Simulation summary

colquiriite-type LiCaFeF6 by r²SCAN+U → atomic volume 12 Å³/atom
NaCoC [Cmce] by DFT (r2SCAN) → spin polarisation of the current along its most favourable direction 13 %, maximum altermagnetic spin splitting 0.37 eV, average altermagnetic (AM) splitting of opposite-spin bands 0.046 eV, energy gain of the most stable altermagnetic configuration over the lowest non-altermagnetic one 0.0 meV per magnetic atom
(0001) trigonal Al2 Co2 Si1 surface [P-3m1], spin polarization neglected by DFT (r2SCAN) → surface energy 2.0 J/m²
In7Ge3 [P21/m] by DFT (r2SCAN) → formation energy per atom 0.0 eV atom⁻¹
tetragonal Cs1 Se2 V1 [I-42d] by r²SCAN+rVV10 → volumetric mass density 4.36 g cm⁻³, decomposition energy ΔE_d (compound minus competing phases) 124 meV/atom, cohesive energy 3.89 eV atom⁻¹
HfFeCu2 [P1] by DFT (r2SCAN) (remark: the magnetic order is undecided) → maximum magnetic moment on an individual atom 2.44 μ_B, absolute DOS spin polarization at E_F 4 %
Na2OsF7 [Pnna] by DFT (r2SCAN) (remark: the magnetic order is undecided) → maximum magnetic moment on an individual atom 0.48 μ_B, μ_0M 0.00 T, energy by which FM order is favored over the best competing order -1 meV per magnetic atom
MoGa2B [Cmcm] by DFT (r2SCAN) → calculated band gap 0.0 eV
Bi2SnSe4 [R-3m] by r²SCAN+rVV10 → shear modulus 23 GPa, modulus of elasticity 56 GPa
triclinic Mo1 O7 Y2 [P-1] by r²SCAN+rVV10 → atomic volume 12 Å³/atom
orthorhombic Ge1 Sn1 Zr1 [Fdd2] by DFT (r2SCAN) → atomic volume 20 Å³/atom
SrRuO3 [Pnma] by DFT (r2SCAN) → atomic volume 12 Å³/atom; vs experiment: volume = 12.08 Å³/atom (diffraction)
SnNbO3F [Cc] by G₀W₀@r²SCAN → calculated direct–fundamental quasiparticle gap difference (G₀W₀, electron–hole interaction neglected) 0.00 eV
Be3N2 [Ia-3d] by DFT (r2SCAN) → volumetric mass density 2.76 g cm⁻³, decomposition energy ΔE_d (compound minus competing phases) 756 meV/atom, cohesive energy 4.66 eV atom⁻¹; vs experiment: Be3N2 (cubic D5_3, Ia-3): density = 2.73 g/cm³
monoclinic Ge4 La3 Pd7 [C2/m] by DFT (r2SCAN) → formation energy per atom -0.8 eV atom⁻¹
NiCoMoS4 [P-4m2] by r²SCAN+rVV10 → atomic volume 15 Å³/atom
trigonal F6 Se1 Zn1 [P-31c] by r²SCAN+rVV10 → magnetic moment per atom 0.0 μB/atom
tetragonal Sc2 Si1 Ti1 [P42/n] by DFT (r2SCAN) → maximum magnetic moment on an individual atom 0.40 μ_B, μ_0M 0.29 T, absolute DOS spin polarization at E_F 3 %, energy by which FM order is favored over the best competing order 4.7 meV per magnetic atom
trigonal C1 Cu1 Ge1 [P3] by DFT (r2SCAN) → atomic volume 15 Å³/atom
trigonal Co1 Te5 Ti2 [P3m1] by r²SCAN+rVV10 → volumetric mass density 6.39 g cm⁻³, decomposition energy ΔE_d (compound minus competing phases) 36 meV/atom, cohesive energy 4.04 eV atom⁻¹, electronic DOS g(E_F) 0.47 per eV per atom
rhombohedral Mn1 Ru1 Tc3 V3 [R3m] by r²SCAN+rVV10 → maximum magnetic moment on an individual atom 3.36 μ_B, μ_0M 0.36 T, absolute DOS spin polarization at E_F 60 %, energy by which FM order is favored over the best competing order 93 meV per magnetic atom
tetragonal Bi1 In2 O6 Y1 [I4/mmm] by r²SCAN+rVV10 → magnetic moment per atom 0.0 μB/atom
tetragonal Al4 Co5 [I4/mmm] by DFT (r2SCAN) (remark: the magnetic order is undecided) → maximum magnetic moment on an individual atom 1.74 μ_B, μ_0M 0.33 T, absolute DOS spin polarization at E_F 44 %, energy by which FM order is favored over the best competing order 3 meV per magnetic atom
tetragonal Cu3 O5 Si1 [I-42m] by DFT (r2SCAN) → volumetric mass density 4.71 g cm⁻³, decomposition energy ΔE_d (compound minus competing phases) 40 meV/atom, cohesive energy 4.88 eV atom⁻¹